Calculated properties

Within PBE, TiPtSi (F-43m) (-1.6% biaxial strain in the (001) plane) is found to have a static dielectric constant ε<sub>0</sub> of 23.2.
Within AM05, NbMoCSi (P3m1) (P3m1 order with 57% unlike pairs) (remark: doubtful: it includes the strain energy of another functional's geometry) is found to have a total energy with respect to the P3m1 configuration with 14% unlike-atom pairs of -1.622 meV per atom.
PbHfO2S (P4/mmm) (at 12 GPa) was studied in r2SCAN, where its computed VBM–CBM gap equals 1.63 eV.
α-AlH<sub>3</sub> was studied in PBE, where its lowest Γ-point phonon frequency excluding acoustic modes (imaginary reported as negative) equals 308.0 1/cm.
YSc2AlN4 (I4/mmm) was studied in PBEsol (remark: doubtful: the gap is so narrow that the bands may be inverted), where its effective mass of electrons equals 0.22 m₀.
PtPbSeTe (P4/mmm) was studied in r2SCAN, where its theoretical density equals 10.21 g/cm^3, its mean nearest-neighbor separation equals 2.885 angstrom, its lattice parameter along the a axis equals 4.079 angstrom, its unit-cell parameter c equals 5.953 angstrom and its average distance from the Pb site to its 6 nearest neighbors equals 2.915 angstrom.
HfTiB<sub>4</sub> (P6/mmm) (+2.4% uniaxial strain along [0001]) was studied in MACE-MPA-0 (machine-learned potential), where its volume equals 9.5 Å³/atom.
Within PET-MAD-S 1.6 (machine-learned potential), MoSi2-type Hf2Cu (I4/mmm) (+2.4% uniaxial strain along [001]) (remark: without LO-TO splitting) is found to have a top zone-centre optical mode of 154 1/cm.
KIrMnAs<sub>2</sub> (I-4m2) was studied in PBE, where its computed VBM–CBM gap equals 0.00 eV.
Within PBEsol, Cd4AsPCl2 (P1) is found to have a theoretical density of 4.662 g/cm^3, a mean nearest-neighbor separation of 2.513 angstrom, a lattice parameter along the a axis of 8.099 angstrom, a cell length b of 8.261 angstrom and a unit-cell parameter c of 8.396 angstrom.
V6AlSb (Pm-3) (on the lattice of V6AlAs) was studied in PBE, where its mean nearest-neighbor separation equals 2.380 angstrom and its average distance from the Sb site to its 12 nearest neighbors equals 2.697 angstrom.
Within PBEsol, CoNi<sub>4</sub>Si<sub>10</sub> (R-3m) (at 6 GPa) is found to have a computed VBM–CBM gap of 0.00 eV.
In2BAsSb2 (Pm) was studied in PBE, where its formation energy per atom equals 0.20 eV/atom.
Mg2Zn3O5 (R-3m) (+1% uniaxial strain along [11-20]) was studied in PBE, where its effective mass of electrons equals 0.25 m₀.
Nb<sub>4</sub>SiCN<sub>2</sub> (C2/m) (+4.5% biaxial strain in the (001) plane) was studied in PBE, where its computed VBM–CBM gap equals 0.00 eV.
GaAlNSb (Pmm2) was studied in PBE, where its density of states at the Fermi energy equals 0.339 states/eV per atom and its average electron speed at the Fermi level equals 7.617 10⁵ m/s.
Within AM05, PtCuOSe (R3m) (-1.5% biaxial strain in the (10-10) plane, other dimensions held) is found to have a density of states within about 0.2 eV of the Fermi energy of 0.587 states/eV per atom.
Within MACE-MPA-0 (machine-learned potential), KSb2 (Fd-3m) is found to have a bulk modulus of 35 GPa.
Within WC, Mo<sub>2</sub>CoS<sub>4</sub> (C2/m) (+1.5% biaxial strain in the (001) plane) is found to have a density of states within about 0.2 eV of the Fermi energy of 0.534 states/eV per atom.
TiNbN2 (P321) was studied in PBE (remark: doubtful: it includes the strain energy of another functional's geometry), where its formation energy per atom equals -1.48 eV/atom.
LaGe<sub>2</sub>TaO<sub>8</sub> (I-4m2) was studied in HSE06@PBE, where its computed E<sub>g</sub> (direct) equals 4.908 eV.
Ti4Si3Ge (P2/m) (+1.2% biaxial strain in the (001) plane) was studied in optB88-vdW, where its density of states within about 0.2 eV of the Fermi energy equals 0.509 states/eV per atom.
Within PBEsol, monoclinic ZnWO<sub>4</sub> is found to have a volume of 11.0 Å³/atom. In the lab, ZnWO4 (P2/c) shows a volume of 11.03 Å³/atom (diffraction).
Within HSE06@PBE, a sheet of Cd2ZnCl6 is found to have an electron affinity (EA) of 3.60 eV.
Within r2SCAN, Ga<sub>2</sub>ScInN<sub>4</sub> (P2/m) is found to have a theoretical density of 6.863 g/cm^3, a mean nearest-neighbor separation of 2.161 angstrom, a lattice parameter along the a axis of 5.380 angstrom, a cell length b of 3.137 angstrom, a unit-cell parameter c of 5.396 angstrom and an angle β between the conventional lattice vectors a and c of 109.3 degrees.
Within PBE+D3(BJ), In5Ga3Se5S3 (Pm) (+1% biaxial strain in the (001) plane) is found to have an orientationally averaged effective hole mass (harmonic average) of 0.158 m₀, an E<sub>strain</sub> of 1.364 meV per atom and an average in-plane normal stress (+ tensile, − compressive) of 0.870 GPa.
A 2D slab of Bi<sub>4</sub>SSe<sub>5</sub> was studied in PBE0@PBE, where its computed E<sub>g</sub> (direct) equals 2.433 eV.
Within PBE, TaTiSi<sub>4</sub> (Amm2) is found to have a density of states within about 0.2 eV of the Fermi energy of 0.458 states/eV per atom.
6H-SiC (P63mc) (started as P63mc (form 1)) was studied in r²SCAN+D3(BJ), where its volume equals 10.2 Å³/atom. Experimentally, SiC (P63mc) has a volume of 10.36 Å³/atom (6-layer polytype, diffraction).
Within HSE06+D3(BJ), InP (P-6m2) is found to have a computed VBM–CBM gap of 0.00 eV. As measured, InP (F-43m) has a band gap of 1.35 eV (300 K).
Within PBE, α-V2O5 (Pmmn) (+1.5% biaxial strain in the (100) plane) is found to have a volume of 13.6 Å³/atom. As measured, unstrained V2O5 (Pmmn) has a volume of 12.65 Å³/atom (diffraction).
Within LDA, Cu is found to have a density of states within about 0.2 eV of the Fermi energy of 0.277 states/eV per atom, an average electron speed at the Fermi level of 11.57 10⁵ m/s, a modulus of rigidity (Hill average) of 70.85 GPa, a VRH Young's modulus of 190.1 GPa, an elastic stiffness coefficient c<sub>11</sub> of 248.5 GPa and an elastic stiffness coefficient c<sub>12</sub> of 175.4 GPa. Experiment gives it a shear modulus of 44.1 GPa (291 K), a Young's modulus of 129.8 GPa (298 K, OFHC grade), a C11 of 170 GPa (single crystal, 300 K, ultrasonic pulse-echo) and a C12 of 121.4 GPa (A1, single crystal, 298 K, adiabatic).